Compound & Space group & Case & Functional & Remark & Theoretical minimum vertical band gap [eV] & measured \\
\hline
ordered In0.5Al0.5Sb & P-4m2, tetragonal & under +3% shear between [001] and [110] & LDA & - & 0.494 & - \\
hexagonal trisodium antimonide & P63/mmc, hexagonal & - & r²SCAN & - & 0.985 & band gap = 1.1 eV (hexagonal, n-type photocathode) \\
ordered Sr0.5Ca0.5HfO3 & Imm2, orthorhombic & - & PBE0@PBE & - & 6.735 & - \\
Ba2BiTaO6 & R-3 & -2% biaxial strain in the (0001) plane & HSE06@PBE & - & 3.823 & Ba2BiTaO6 (R-3): band gap = 3.2 eV (film, 40 nm, optical absorption) \\
BiSb3Te6 & - & freestanding sheet, in-plane εxx = εyy = +0.5% & HSE & - & 1.251 & - \\
1T-hafnium(IV) selenide & P-3m1, trigonal & - & rev-vdW-DF2 & - & 1.493 & smallest direct gap = 2.02 eV (1T, reflectivity) \\
LuSi2NbO8 & I-4m2, tetragonal & (001) plane strained biaxially by -1.5% & SCAN & - & 3.374 & - \\
K3AgCr2O8 & P-3m1, trigonal & cell parameters taken from K3NaCr2O8 & GGA-PBEsol & - & 2.150 & - \\
Bi3Te2Se & P3m1 & - & PBE+D3(BJ) & - & 0.262 & - \\
LaScO3 & R-3c & on the lattice of LaAlO3 & HSE & - & 6.221 & unstrained LaScO3 (Pnma): band gap = 6.0 eV (onset of optical conductivity) \\
ordered BiSbSe0.5S1.5Te & - & freestanding sheet & HSE & - & 1.781 & - \\
LaYAl2O6 & P4/mmm, tetragonal & - & HSE & - & 5.054 & - \\
ordered Cd0.5Zn0.5O & P3m1, trigonal & - & PBE+D3(BJ) & doubtful: the gap is so narrow that the bands may be crossed or inverted & 0.028 & - \\
copper monoiodide (CuI) & Fm-3m, cubic & - & GFN1-xTB (tight binding) & - & 2.349 & CuI (sphalerite, F-43m): band gap = 2.95 eV (298 K, direct) \\
LuGaYN3 & Imm2, orthorhombic & at 12 gigapascals & PW91 & - & 1.617 & - \\
Cs2InYBr6 & Fm-3m, cubic & cell parameters taken from Cs2NaYBr6 & r2SCAN+SOC & - & 2.376 & - \\
rhombohedral lanthanum aluminium oxide & R-3c, rhombohedral & ε_biax = +1.6% in the (0001) plane, all other strains zero & GGA-PBE & - & 4.082 & unstrained LaAlO3 (perovskite, R-3c): band gap = 5.6 eV \\
ordered Ba0.5Sr0.5FCl & Imma, orthorhombic & uniaxial [001] strain of +1.5% & GGA-PBEsol & - & 5.493 & - \\
rock-salt sodium fluoride & Fm-3m, cubic & (111) plane strained biaxially by +2% & r²SCAN & - & 6.767 & unstrained NaF (NaCl structure, Fm-3m): band gap = 11.6 eV \\
Hf3Zr3N4O6 & Cm & +2% uniaxial strain along [010] & r²SCAN & - & 3.388 & - \\
ordered HfS1.75Se0.25 & P3m1, trigonal & - & GW (G₀W₀@PBE) & - & 1.648 & - \\
tetragonal BiOCl & P4/nmm & - & PBE+D3 & - & 3.005 & smallest direct gap = 3.5 eV (298 K, optical absorption) \\
chromic sulfide (Cr2S3) & R-3, rhombohedral & - & PW91 & - & 0.363 & band gap = 0.98 eV (powder, UV-Vis absorption) \\
Sr2ZrPbO6 & Amm2, orthorhombic & cell parameters taken from Sr2ZrTiO6 & PBE0 & - & 4.687 & - \\